DFT results

An ultrathin sheet of ClScTe (in-plane strain: +1%, biaxial) was studied in GGA-PBEsol (remark: doubtful), where its E_vac − E_VBM equals 4.72 eV.
Within PET-OMat-S (machine-learned potential), monoclinic Mg3O4Zn (space group C2/m, no. 12) (+1.5% biaxial strain in (001), no Poisson relaxation) is found to have a lowest zone-center optical phonon frequency (negative if imaginary) of 129.1 cm⁻¹.
Within DFT-LDA, orthorhombic CoNiPt (space group Imm2, no. 44) (-1% biaxial strain parallel to (001)) is found to have a N(E) within ~0.2 eV of E_F of 1.017 states/eV per atom, an avg. Fermi velocity v_F of 3.062 10⁵ m/s, a spin polarization around the Fermi energy of -60.58 % and a largest single-site spin moment (m_max) of 1.781 μ_B.
tetragonal HfO6SnSr2 (space group I4/m, no. 87) was studied in GGA-PBE, where its theoretical energy band gap equals 4.25 eV.
Zr2NO (space group R-3m) was studied in SevenNet-l3i5 (machine-learned potential), where its bulk modulus B equals 226 GPa.
Within SevenNet-0 (machine-learned potential), rhombohedral Hf2O8TiZr (space group R3m, no. 160) is found to have an atomic volume of 10.7 Å^3/atom.
Within PET-OMat-S (machine-learned potential), orthorhombic Ca3Ga8 (space group Immm, no. 71) (-1% biaxial strain parallel to (001)) is found to have an atomic volume of 21.8 Å^3/atom.
Within MACE-MPA-0+D3(BJ) (machine-learned potential), cubic Al4P3Sb (space group P-43m, no. 215) (uniaxial strain ∥ [001]: +1%) (remark: without LO-TO splitting) is found to have an ω_max(Γ) of 399 cm⁻¹.
monoclinic F6LaY (space group P2/m, no. 10) was studied in GGA-PBE, where its bulk modulus B equals 69 GPa.
Within GGA-PBE, tetragonal Se2Te3Zn5 (space group I-4m2, no. 119) is found to have a Debye temperature from elastic constants of 234.0 K.
CuGaW2O8 (space group P2) was studied in PET-MAD-S 1.6 (machine-learned potential), where its arithmetic mean of the Voigt and Reuss shear moduli equals 50.12 GPa and its aggregate Young's modulus Y (VRH) equals 136.1 GPa.
Within PBE+U, smithsonite (ZnCO3) (space group R-3c) is found to have a theoretical lowest direct band-gap energy E_dir of 4.737 eV.
Within GGA-PBE, an ultrathin sheet of manganese gallium sulfide (in-plane strain: +1.5%, biaxial) is found to have a net magnetic moment μ of 0.63 Bohr magnetons per atom.
orthorhombic zirconium monosilicide (space group Cmmm, no. 65) was studied in WC, where its lowest zone-center optical phonon frequency (negative if imaginary) equals 109.2 cm⁻¹.
Within GGA-PBEsol, Heusler AlRu2Ta (space group Fm-3m, no. 225) is found to have a bulk modulus B of 262 GPa.
Within SCAN, rhombohedral Ni3Pd (space group R-3m, no. 166) is found to have a net magnetic moment μ of 0.67 Bohr magnetons per atom. Experimentally, Ni0.75Pd0.25 (alloy, Fm-3m) has a saturation moment per atom of 0.59 μB.